| Formula | Space group | Case | Method | Remark | Result | experiment |
|---|---|---|---|---|---|---|
| WRuIrRh | Pmmm | on the lattice of WRuIrCo | PBEsol | - | intrinsic resistivity at 300 K 7 micro-ohm cm | - |
| HfSe6Zr2 | P-31m, No. 162 | - | vdW-DF-C09 | - | average volume per atom 25 Å³ per atom | - |
| Pd2TaW | P4mm, No. 99 | - | rev-vdW-DF2 | - | average volume per atom 16 Å³ per atom | - |
| AgCuCdSiTe4 | I-4 | -1% biaxial strain in the (110) plane | mBEEF | - | average volume per atom 29 Å³ per atom | - |
| Fr2NaTlF6 | Fm-3m | - | HSE06 | - | lowest zone-centre optic mode frequency (negative when imaginary) 53.62 cm⁻¹ | - |
| beta-O2Pb | - | -2.4% isotropic strain within the (100) plane | GW (G₀W₀@PBEsol) | doubtful: the step to a band edge, which was taken from another method's bands, may not hold here | calculated minimum vertical band gap 0.545 eV | - |
| Al2AsBi4Ga3 | Imm2, No. 44 | - | r²SCAN+D4 | - | mean density of states in a window of roughly ±0.2 eV centred on E_F 0.032 states/eV per atom | - |
| ScAu5 | P4/mmm | on the lattice of YAu5 | vdW-DF | - | mean density of states in a window of roughly ±0.2 eV centred on E_F 0.425 states/eV per atom | - |
| IrRbS2 | R3m, No. 160 | - | PBEsol | - | static dielectric constant ε_0 11 | - |
| MgSc4Sn4Zn3 | Imm2, No. 44 | - | PET-OMAD-S (machine-learned potential) | - | formation energy from the elements -0.5 eV per atom | - |
| Cd6Te5Se | Cm | +1.5% biaxial strain in the (010) plane | TPSSh | - | calculated minimum vertical band gap 1.139 eV | - |
| CoCu8 | I4/mmm, No. 139 | - | HSE06 | - | mean density of states in a window of roughly ±0.2 eV centred on E_F 0.246 states/eV per atom; electron spin polarization in an energy window around E_F -4.85 %; largest atomic spin magnetic moment 2.003 Bohr magnetons | - |
| Ca2Li3 | P-3m1, No. 164 | - | HISS | - | average volume per atom 32 Å³ per atom | - |
| Co2FeSn | P4/mmm, No. 123 | - | r²SCAN+rVV10 | - | magnetization M 1.5 μ_B/atom | Co2FeSn (Fm-3m): saturation moment per atom 1.295 μB (film, 5 K, magnetometry) |
| Ag5AlF8 | C2/m, No. 12 | - | PBEsol | - | formation energy from the elements -1.6 eV per atom | - |
| BaBi2O2S3Sr | Cm, No. 8 | - | r2SCAN | - | directionally averaged hole effective mass (harmonic mean) 0.663 m_0 | - |
| Ir5Pt | Cmmm, No. 65 | - | PBEsol | - | average volume per atom 14 Å³ per atom | - |
| GeHfO4 | I4_1/a, No. 88 | +2.4% isotropic strain within the (001) plane | SevenNet-l3i5 (machine-learned potential) | - | average volume per atom 11 Å³ per atom | unstrained GeHfO4 (I41/a): volume 10.34 Å³/atom (diffraction) |
| Fe3La2Si6Y | C2/m, No. 12 | under +3.38% shear between [100] and [010] | PET-OMAD-S (machine-learned potential) | - | strain energy 3.055 meV per atom; shear stress 1.989 GPa | - |
| Co5Al4Pb | P4/mmm | - | PBEsol | - | average volume per atom 12 Å³ per atom | - |
| CoIrSc8 | P-1, No. 2 | - | r²SCAN+rVV10 | - | formation energy from the elements -0.3 eV per atom | - |
| Ge2Si2WZr | C2/m, No. 12 | - | PBEsol | - | aggregate compressional wave velocity V_P 6.073 km s⁻¹; S-wave velocity of the polycrystalline material 3.744 km s⁻¹; θ_D from elastic constants 492.2 K | - |
| HI2Y | P6_3/mmc, No. 194 | - | optB88-vdW | - | C33 36.63 GPa; C44 8.33 GPa; Poisson's ratio from the Hill-averaged bulk and shear moduli 0.252 | - |
| Ca2H5Ir | I4mm, No. 107 | with the lattice vectors of Sr2IrH5 | PBEsol | - | calculated energy band gap 0.8 eV | - |